Crystal	Symmetry	Case	Theory	Remark	Volume per atom [A^3/atom]	expt.
UBi₂O₆	P-3m1	+0.5% biaxial strain in the (0001) plane	PET-MAD-S 1.6+D3(BJ) (machine-learned potential)	-	14	-
Ga₄Al₃P₂As₅	Imm2	at 1 GPa	DFT-PBEsol	-	22	-
ZrIr₆Al	P4/mmm	+2% uniaxial strain along [001]	PET-MAD-S 1.6 (machine-learned potential)	-	15	-
RuAl2	I4/mmm	-1.5% biaxial strain in the (100) plane	DFT-PBEsol	-	13	-
β1-Cu3Al	Fm-3m	+1.5% biaxial strain in the (110) plane	SCAN+rVV10	-	12	-
MgAg2GeSe4	Ama2	-	DFT-PBEsol	doubtful: it relaxed to a cell whose proportions differ from the given one's by over 8%	25	-
Co6NiTa2V2	P3m1	-4.5% biaxial strain in the (0001) plane	MACE-MPA-0 (machine-learned potential)	-	12	-
Mg4ZnSeTe4	R3m	-	DFT-PBEsol	-	31	-
La₄RhAg₃	Pmm2	-	hybrid DFT (HSE06)	-	28	-
ordered Ta₀.₂₅Nb₀.₇₅N	Cm	-	MACE-MPA-0 (machine-learned potential)	-	11	-
LiCa2AgCl6	R3	at 1 GPa	PET-OMat-S (machine-learned potential)	-	24	-
Si	Pm-3n	-	DFT (r2SCAN)	-	14	Si (Fd-3m): volume 20.02 Å³/atom (diffraction)
Hf₅ZrO₃	R3	-	MACE-MPA-0 (machine-learned potential)	-	16	-
PuRu₂Si₂	Fmmm	-	DFT (r2SCAN)	not the ground state	17	-
ZnGaSiN₃	Cc	-	DFT (r2SCAN)	-	11	-
HfTi4C5	R-3m	+1.5% uniaxial strain along [11-20]	DFT-PBEsol	-	10	-
Cu₇PtAu	Imm2	+1.6% biaxial strain in the (100) plane	DFT-PBEsol	-	13	-
FeAlSn	I4mm	+2.25% biaxial strain in the (001) plane	LAK	doubtful	17	-
ZnHfO₃	I4/mcm	-	PET-OMAD-S (machine-learned potential)	-	12	-
ordered InP₀.₂₅As₀.₂₅Sb₀.₅	Aem2	at 2 GPa	MACE-MPA-0 (machine-learned potential)	-	31	-
Cu2ZnGa2S5	Cm	-	MACE-MPA-0+D3(BJ) (machine-learned potential)	-	19	-
LaPtGe₂	Cmcm	+1.2% uniaxial strain along [010]	DFT-PBEsol	-	21	-
PbHg₂ZnSe₄	Pm	-	DFT (r2SCAN)	-	30	-
Mg₂CdCu₄O₇	R3m	-	MACE-MPA-0 (machine-learned potential)	-	12	-